DFT results

FeB₂ (iron boride) (space group Pnma) was studied in r²SCAN, where its atomic volume equals 7.1 Å^3/atom. In experiments on FeB2 (P6/mmm), the volume is 8.12 Å³/atom (diffraction).
Al₂HgTeSe₃ (space group P1) was studied in the study of doping limits (r2SCAN+rVV10, against HSE06's band edges), where its Fermi-level limit for hole doping, measured upward from the top of the valence band equals 0.75 eV, its n-type doping limit below the CBM equals 0.24 eV and its min(n-type doping limit below CBM, p-type doping limit above VBM) equals 0.24 eV.
Th₃UC₄ (thorium uranium carbide) (space group Cmmm) was studied in r²SCAN, where its atomic volume equals 18.3 Å^3/atom.
Within r²SCAN, La₃SbN (space group Pnma) is found to have an atomic volume of 27.4 Å^3/atom.
The (110) surface of Nb (space group Im-3m) was studied in r²SCAN (remark: on (110), with the saddle 0.48 eV below the gas), where its r2SCAN E_act for surface dissociation of H₂O (gas-phase initial state) equals 0.00 eV.
Within r²SCAN, KF (space group Fm-3m) is found to have an E_form of -2.94 eV atom⁻¹. In the lab, it shows a formation enthalpy of -567.3 kJ/mol (298 K).
Within r²SCAN, Zr₄InN (zirconium indium nitride) (space group P2/m) is found to have a ΔE for the lowest-energy site swap of two unlike atoms of 0.93 eV.
Within r2SCAN+U+rVV10, NiMo₂O₇ (nickel molybdenum oxide) (space group P-1) is found to have a maximum local moment m_max of 1.68 Bohr magnetons, a magnetisation μ_0M of 0.00 T and an energy of the lowest non-ferromagnetic order relative to the ferromagnetic state of -6.6 meV per magnetic atom.
Within r²SCAN, Co3Si (space group Pmmm) is found to have a maximum local moment m_max of 2.05 Bohr magnetons, a magnetisation μ_0M of 1.18 T, a spin polarization ratio at the Fermi energy (absolute value) of 46 % and an energy of the lowest non-ferromagnetic order relative to the ferromagnetic state of 20 meV per magnetic atom.
Within r2SCAN+rVV10, Nb₁₈BiSb₁₀Te₃₁ (space group P3m1) is found to have a net spin moment of 0.00 μ_B/atom.
Within r2SCAN+U+rVV10, the (2 2 1) surface of KCu₃O₄ (potassium copper oxide) (space group Pm-3n) is found to have a specific surface energy of 0.64 J m⁻².
LaReO₇C (space group Iba2) was studied in r2SCAN+rVV10, where its bulk modulus equals 44 GPa.
AlMgNaB₂₆C₆N₂₀ (space group P3) was studied in r²SCAN, where its atomic volume equals 9.9 Å^3/atom.
Within r²SCAN, Al₁₂Hf₃₅N₂₅ (aluminum hafnium nitride) (space group C2/m) is found to have an E_form of -1.45 eV atom⁻¹.
Nb7Co6Au8Sn7 (space group Amm2) was studied in r2SCAN+rVV10, where its theoretical density equals 11.61 g cm⁻³, its formation energy ΔE_cp relative to the most competing phases equals 64 meV atom⁻¹, its cohesion energy equals 4.89 eV atom⁻¹ and its DOS at E_F equals 0.29 per eV per atom.
The (0 1 0) surface of NaBeAlTe₃ (sodium beryllium aluminum telluride) (space group Cc) was studied in r2SCAN+rVV10, where its specific surface energy equals 0.37 J m⁻².
chalcopyrite GaLiTe₂ (space group I-42d) was studied in an optimally tuned hybrid with spin-orbit coupling, where its calculated band gap E_g equals 2.68 eV. Measurements on it find a band gap of 2.31 eV (chalcopyrite).
Within r²SCAN, the (10-11) surface of PdSn4 (space group P3121) is found to have a specific surface energy of 0.45 J m⁻².
the Zr-Ni-Be compound Zr₃Ni₆Be₂ (space group Im-3m) was studied in r²SCAN, where its net spin moment equals 0.00 μ_B/atom.
The (110) surface of Pr2Ti3O8Cl2 (space group Pbcn) was studied in r²SCAN, where its H₂O adsorption energy at a metal or metalloid cation site equals -1.29 eV, its NH₃ adsorption energy at a metal or metalloid cation site equals -1.20 eV and its H₂O adsorption energy minus NH₃ adsorption energy on a metal/metalloid cation equals -0.09 eV.
Within r²SCAN, ordered CoSn₁.₇₅Ge₀.₂₅ (space group Amm2) is found to have an atomic volume of 17.6 Å^3/atom.
Within HSE06, as a correction to r2SCAN+rVV10, the (12-1) surface of PbThO4 (space group C2/c) is found to have a HSE06-calculated ionization energy (IE) of 7.59 eV and a hybrid-functional (HSE06) electron affinity at the most stable facet of 4.44 eV.
Zr₁₁SnN₁₆ (zirconium tin nitride) (space group Pm) was studied in r²SCAN, where its atomic volume equals 12.4 Å^3/atom.
Within r²SCAN, the Ni-Cu-In-Sn compound Ni₈Cu₃In₄Sn₄ (space group Amm2) is found to have a bulk modulus of 128 GPa.